{"compound": "Cd6SeS5", "space_group": "Cm", "method": "PET-OMAD-S+D3(BJ) (machine-learned potential)", "bulk modulus [GPa]": 63}
{"compound": "(10-10) Sn₃STe₂ surface", "space_group": "P-3m1", "system": "7.5 Å film", "method": "DFT-PBEsol", "valence band maximum below the vacuum level [eV]": 4.9}
{"compound": "tetragonal double perovskite Sr₂GaSbO₆", "method": "DFT (r2SCAN)", "E_f [eV/atom]": -2.5}
{"compound": "L12 Au3Ag", "space_group": "Pm-3m", "method": "DFT (r2SCAN)", "E_f [eV/atom]": -0.1}
{"compound": "Ti₄NbN₅", "space_group": "Immm", "system": "oxygen substitutional on nitrogen (site 3 of 3), 10% O", "method": "LAK", "mean density of states in a window of roughly ±0.4 eV centred on EF [states/eV per atom]": 0.418}
{"compound": "β-BaZn₂As₂", "system": "neutral antisite zinc on the arsenic sublattice, 25-atom cell, from the pure elements", "method": "PET-MAD-S 1.6 (machine-learned potential)", "defect formation enthalpy ΔHf [eV]": 2.7}
{"compound": "t-barium tin tetrafluoride", "method": "PBE+D3(BJ)", "electron effective mass [m₀]": 0.65}
{"compound": "In2GaAl2P5", "space_group": "R3m", "system": "(11-20) surface, 4.0 Å film", "method": "r2SCAN0+D4", "calculated direct band gap [eV]": 3.736}
{"compound": "(110) zinc-blende gallium mononitride surface", "system": "9.7 Å film", "observed": "GaN (P63mc): ionisation energy 7.5 eV (p-type; sum of electron affinity and band gap)", "method": "DFT (LDA)", "valence band maximum below the vacuum level [eV]": 6.0}
{"compound": "TaTi₃Si₂Ge₂", "space_group": "Pmmm", "system": "neutral vacant titanium site (site 1 of 3), 32-atom cell, from the pure elements", "method": "PET-MAD-S 1.6 (machine-learned potential)", "defect formation enthalpy ΔHf [eV]": 1.3}
{"compound": "In₆P₄SbAs", "space_group": "C222", "system": "neutral vacant indium site (next to 1 As, 2 P and 1 Sb), 24-atom cell, from the pure elements", "method": "DFT-PBEsol", "remark": "doubtful: it relaxed to a cell whose proportions differ from the given one's by over 8%", "defect formation enthalpy ΔHf [eV]": 2.4}
{"compound": "NaAgH2F4", "space_group": "C2/m", "system": "(010) surface, 7.0 Å film", "method": "DFT-PBEsol", "EA [eV]": 3.1}
{"compound": "InGa₂Bi₃", "space_group": "P3m1", "system": "tin substitutional on gallium (site 1 of 2), 12.5% Sn", "method": "DFT-PBEsol", "mean density of states in a window of roughly ±0.4 eV centred on EF [states/eV per atom]": 0.161}
{"compound": "chalcopyrite CuInSe2", "space_group": "I-42d", "system": "Sn substituting for In, under +1.5% of biaxial strain in the (001) plane, 25% Sn", "method": "DFT-PBEsol", "a-axis length [Å]": 5.849, "c-axis lattice parameter [Å]": 11.51, "average bond length at the dopant site (4 nearest neighbors) [Å]": 2.729, "atomic volume change ΔΩ/Ω0 [%]": 1.230}
{"compound": "MgZnGe2O6", "space_group": "R3", "method": "DFT-PBE", "c44 [GPa]": 47.47, "VRH Poisson's ratio": 0.300, "longitudinal wave speed cL in a polycrystal [km s⁻¹]": 6.895, "polycrystalline shear wave velocity [km s⁻¹]": 3.683, "elastic-constant Debye temperature TD [K]": 564.5}
{"compound": "PbCdTe₂", "space_group": "R-3m", "system": "bromine substitutional on tellurium, 1 in 14", "method": "DFT (r2SCAN)", "remark": "doubtful: it includes the strain energy of another functional's geometry", "substitution energy E_sub [eV]": -0.9}
{"compound": "(100) In₂BP₂As surface", "space_group": "I-4m2", "system": "5.7 Å film", "method": "DFT-PBEsol", "mean nearest-neighbor separation [Å]": 2.289, "slab thickness between the outermost nuclei [Å]": 4.834, "shortest interatomic distance d_min [Å]": 1.927}
{"compound": "BiSbSeTe₂", "space_group": "R3m", "system": "2D form, 2 layers", "method": "HSEsol", "remark": "doubtful", "valence band maximum below the vacuum level [eV]": 5.8}
{"compound": "Ni₄AuCuSn₂", "space_group": "R-3m", "system": "neutral antisite copper on the gold sublattice, 32-atom cell, from the pure elements", "method": "DFT-PBEsol", "defect formation enthalpy ΔHf [eV]": 0.0}
{"compound": "BeAlCo₂", "space_group": "Fm-3m", "method": "DFT-PBEsol", "E_f [eV/atom]": -0.4}
{"compound": "Pb2SeTe", "space_group": "R-3m", "system": "(11-20) surface, 6.8 Å film", "method": "DFT (r2SCAN)", "remark": "doubtful: it includes the strain energy of another functional's geometry", "surface energy per unit area [J/m²]": 0.5}
{"compound": "(11-20) PbSnTe₂ surface", "space_group": "R-3m", "system": "4.5 Å film", "method": "DFT-PBE", "valence band maximum below the vacuum level [eV]": 4.7}
{"compound": "SnHf₃O₈", "space_group": "P2", "method": "DFT (r2SCAN)", "D_calc [g/cm³]": 8.971, "mean nearest-neighbor separation [Å]": 2.030, "a-axis length [Å]": 4.862, "cell length b [Å]": 5.719, "c-axis lattice parameter [Å]": 5.208, "conventional unit-cell parameter β [degrees]": 90.42}
{"compound": "ordered As₂Se₂.₅S₀.₅", "system": "2D form", "method": "DFT-PBE", "remark": "doubtful", "a-axis length [Å]": 4.567}
{"compound": "Ga3AlO6", "space_group": "R3", "system": "neutral O vacancy (site 1 of 2), 40-atom cell", "observed": "Al0.5Ga1.5O3 (alloy, monoclinic beta, C2/m): band gap 5.15 eV (film, XPS energy loss onset)", "method": "PBE0@PBE", "calculated width of the largest electronic gap close to EF [eV]": 4.209, "calculated HOMO-LUMO energy gap ΔEHL [eV]": 4.209}
{"compound": "(11-20) Zr₂NC surface", "space_group": "R-3m", "system": "8.2 Å film", "method": "DFT-PBEsol", "calculated band gap [eV]": 0.0}
{"compound": "TiSi", "system": "(100) film, about 7 Å thick", "method": "DFT (LDA)", "mean density of states in a window of roughly ±0.2 eV centred on EF [states/eV per atom]": 0.707}
{"compound": "Li₄Rh₂ZnPb", "space_group": "R3m", "method": "DFT (LDA)", "mean density of states in a window of roughly ±0.4 eV centred on EF [states/eV per atom]": 0.338}
{"compound": "HfZrTi2O8", "space_group": "Pmm2", "system": "neutral O interstitial, 48-atom cell", "method": "DFT-PBEsol", "remark": "doubtful: the cells may differ in a second way, such as a distortion that only some of them made, so their differences needn't come from the stated change", "largest displacement magnitude among host-lattice atoms [Å]": 0.724}
{"compound": "Ca₃La₃Cd₂", "space_group": "R-3m", "method": "DFT-PBEsol", "c33 [GPa]": 49.96, "c44 [GPa]": 11.49, "highest zone-center phonon frequency of the computed cell [1/cm]": 231.9, "VRH Poisson's ratio": 0.344, "longitudinal wave speed cL in a polycrystal [km s⁻¹]": 2.947, "polycrystalline shear wave velocity [km s⁻¹]": 1.438}
{"compound": "paraelectric caesium dihydrogen phosphate", "system": "neutral vacant oxygen site (site 1 of 3), 32-atom cell, from the pure elements", "method": "MS2", "remark": "doubtful: it includes the strain energy of another functional's geometry", "defect formation enthalpy ΔHf [eV]": 3.0}
{"compound": "(100) CdZn₂S₃ surface", "space_group": "I-4m2", "system": "3.9 Å film", "method": "PBE+rVV10L", "calculated band gap [eV]": 2.3}